Simulation summary

formula & space group & system & theory & remark & result & observed \\
\hline
MgCdZnO3 & Cm & Ag substituting for Cd (site 1 of 2), 25% Ag & DFT-PBEsol & - & net spin moment of the cell 1 μB; largest spin moment on one atom 0.306 μB & - \\
Hf2ZrCN2 (110) surface & I4mm & 9.1 Å thick film & DFT-PBEsol & - & density of states within about 0.2 eV of the Fermi level 0.204 states/eV per atom & - \\
BaPbZr2O6 & Amm2 & neutral Pb interstitial, 30-atom cell & HSE06@PBE & - & theoretical widest gap near the Fermi level 1.361 eV; theoretical gap between filled and empty levels 0.682 eV & - \\
willemite-II silicon nitride & - & C substituting for N, site fraction 1/16 & WC & - & theoretical widest gap near the Fermi level 2.326 eV; theoretical gap between filled and empty levels 0.820 eV & undoped Si3N4 (amorphous): band gap = 5.0 eV (stoichiometric) \\
GaAlAs2 & Cm & neutral As antisite on the Ga site (site 3 of 3), 36-site supercell, all Δμ = 0 relative to the elemental phases & PBEsol+D3(BJ) & doubtful: it includes the strain energy of another functional's geometry & defect formation energy 2.0 eV & - \\
Hf2SSeTe2 & Cm & sheet, 4 layers & rev-vdW-DF2 & - & density of states within about 0.2 eV of the Fermi level 0.129 states/eV per atom & - \\
ilmenite-type LN (10-11) surface & - & 8.7 Å thick film & MACE-MPA-0 (machine-learned potential) & - & surface energy 0.7 J/m2 & - \\
rock salt zinc(II) oxide & - & - & DFT-PBEsol & - & volume 10 Å³/atom & ZnO (P63mc): volume = 11.90 Å³/atom (298 K, diffraction) \\
TaW & - & (100) film, about 11 Å thick & DFT-r2SCAN & - & density of states within about 0.2 eV of the Fermi level 1.026 states/eV per atom & - \\
ZrTiSi2 & Pmc2_1 & - & DFT-PBE & - & density of states within about 0.4 eV of the Fermi level 0.366 states/eV per atom & - \\
SnSi2HfO8 & Pmmm & - & DFT-PBEsol & - & mean distance from Si to its 6 nearest neighbours 1.841 Å & - \\
YScInN3 & - & thin (010)-oriented layer, ~7 Å thick, indexed on the ordered crystal's axes & DFT-PBE & - & electron affinity 2.7 eV & - \\
Cd2ZnTe3 & Imm2 & - & DFT-r2SCAN & - & volume 33 Å³/atom & - \\
SnPtSe4 & C2/m & - & r2SCAN+D3(BJ)-ATM & - & volume 24 Å³/atom & - \\
CuSe & F-43m & - & PET-MAD-S 1.6 (machine-learned potential) & - & volume 20 Å³/atom & CuSe (P63/mmc): volume = 19.31 Å³/atom (diffraction) \\
LiB2C4 & Cmmm & - & DFT-PBE & - & lattice constant a 4.575 Å; lattice constant b 7.866 Å; lattice constant c 3.700 Å & - \\